DFT results

Ga3InAs3Sb (space group Pm, no. 6) by PBEsol (remark: without LO-TO splitting) => maximum zone-center phonon frequency (no LO-TO splitting) 245 1/cm
CuNiMg4 (space group I422, no. 97) by PBEsol => bulk elastic modulus 64 GPa
ZnMg4O5 (space group I4/m, no. 87) by PBEsol => arithmetic mean of the Voigt and Reuss shear moduli 113.2 GPa, E_Hill 276.7 GPa, elastic stiffness constant C11 300.2 GPa, elastic stiffness constant C12 92.93 GPa, elastic stiffness constant C13 104.6 GPa
In2Sr2O5 (space group I-42m, no. 121), in the unit cell of Ba2In2O5 by r²SCAN+D4 => computed minimum direct band gap 2.031 eV
Nb3Ir (space group Pm-3n), +0.5% biaxial strain in the (001) plane by HSE06 => computed bandgap energy 0.00 eV [experiment: unstrained Nb3Ir (Pm-3n): band gap 0 eV (a metal, no gap)]
Sn2SiS3Se3 (space group P3m1, no. 156), in the unit cell of Sn2GeS3Se3 by HSE06+D3(BJ) => computed minimum direct band gap 1.798 eV
MgO (space group F-43m) by SG4 => computed minimum direct band gap 3.450 eV [experiment: MgO (Fm-3m): band gap 8.0 eV (probably optical gap)]
CaSrBa2Se4 (space group P2/m, no. 10) by PET-MAD-S 1.6+D3(BJ) (machine-learned potential) => atomic volume 31.8 Å3/atom